Q: What does PBEsol give for WFe5 (P-62m) (remark: doubtful)?
A: The energy of formation is 0.03 eV per atom.

Q: What does HSE06 give for CdSn3S3Se (R3m)?
A: The calculated band gap is 0.40 eV.

Task: estimate the HSE06 result for NbCo$_3$NiAg (Cc, No. 9) (remark: doubtful: it includes the strain energy of another functional's geometry).
Answer: energy of formation 0.06 eV per atom

Q: What does rev-vdW-DF2 give for Ge$_4$Sb$_2$Se$_7$ (R-3m, No. 166) (remark: doubtful: the gap is so narrow that the bands may be crossed or inverted)?
A: The calculated band gap is 0.09 eV.

Q: What does PBEsol give for NaSrHgBi (F-43m, No. 216) (ε$_{biax}$ = -1.5% in the (001) plane)?
A: The calculated band gap is 0.29 eV.

Task: estimate the PBEsol result for Pt$_5$SnP (P4/mmm, No. 123).
Answer: energy of formation -0.42 eV per atom

Task: estimate the optB86b-vdW result for ordered W$_{0.6}$Mo$_{0.4}$Ru (P4/mmm, No. 123).
Answer: density of states within about 0.2 eV of the Fermi level 1.000 states/eV per atom

Task: estimate the PET-OMat-S (machine-learned potential) result for PbSn$_4$S$_5$ (R-3m, No. 166) (uniaxial strain ε = -1.2% along [0001]).
Answer: volume 25.3 Å³ per atom

Q: What does PBEsol+U give for PbHfO$_3$ (Amm2, No. 38) (in the unit cell of PbTiO$_3$)?
A: The mean electron mass is 0.29 electron masses.

Q: What does r2SCAN give for Ga$_4$NAs$_3$ (Cm, No. 8)?
A: The density of states within about 0.2 eV of the Fermi level is 0.029 states/eV per atom.

Task: estimate the PET-OMat-S (machine-learned potential) result for CaAg$_2$Sn$_2$ (I4/mmm, No. 139).
Answer: lowest optical phonon at the zone centre (negative if imaginary) 37.55 cm⁻¹

Task: estimate the r2SCAN result for Ag$_3$Cu$_3$P$_2$S$_8$ (P1, No. 1).
Answer: energy of formation -0.33 eV per atom

Task: estimate the MS-B86bl result for Pd5Ag2Se (I4mm) (on the lattice of Pd5Ag2Te).
Answer: density of states within about 0.2 eV of the Fermi level 0.504 states/eV per atom

Task: estimate the TASK result for SrZrWO$_6$ (P312, No. 149) (remark: doubtful).
Answer: hole mass (harmonic mean over directions) 3.200 m_e

Q: What does mBJ give for ordered In$_{0.75}$Ga$_{0.25}$As$_{0.5}$Sb$_{0.5}$ (Fmm2, No. 42) (ε$_{biax}$ = -1.5% in the (001) plane)?
A: The calculated smallest direct gap is 0.318 eV.

Q: What does r2SCAN give for wolframite-type NiMoO$_4$ (at p = 20 GPa)?
A: The largest spin moment on one atom is 1.573 μB.
Measurements on NiMoO4 (C2/m) at ambient pressure find an ordered moment of 1.45 μB (for Ni, 1.5 K, neutron powder diffraction).

Task: estimate the HSE06 result for Y$_2$CoCuO$_6$ (R-3, No. 148) (remark: doubtful).
Answer: largest spin moment on one atom 0.969 μB

Task: estimate the LDA result for ZrNbMo2S8 (P-6m2).
Answer: density of states within about 0.4 eV of the Fermi level 0.319 states/eV per atom

Q: What does r2SCAN give for RuPtNi2Ge2 (P4mm)?
A: The net moment is 0.16 μB per atom.

Task: estimate the PBEsol result for Sc$_3$Pd (Cmcm, No. 63).
Answer: volume 20.9 Å³ per atom

Q: What does HSE06 give for VSn$_2$PtSe$_8$ (P3m1, No. 156) (uniaxial strain ε = -1.6% along [0001])?
A: The calculated band gap is 0.00 eV.

Q: What does PBEsol give for CaY$_3$In$_8$ (R3m, No. 160)?
A: The density of states within about 0.4 eV of the Fermi level is 0.556 states/eV per atom.

Q: What does rev-vdW-DF2 give for Sn$_2$As$_2$Se (R-3m, No. 166)?
A: The volume is 24.1 Å³ per atom.

Task: estimate the PBEsol result for Sc$_4$FeCo$_3$ (P4/mmm, No. 123).
Answer: spin polarisation near the Fermi level -28.68 % and largest spin moment on one atom 0.312 μB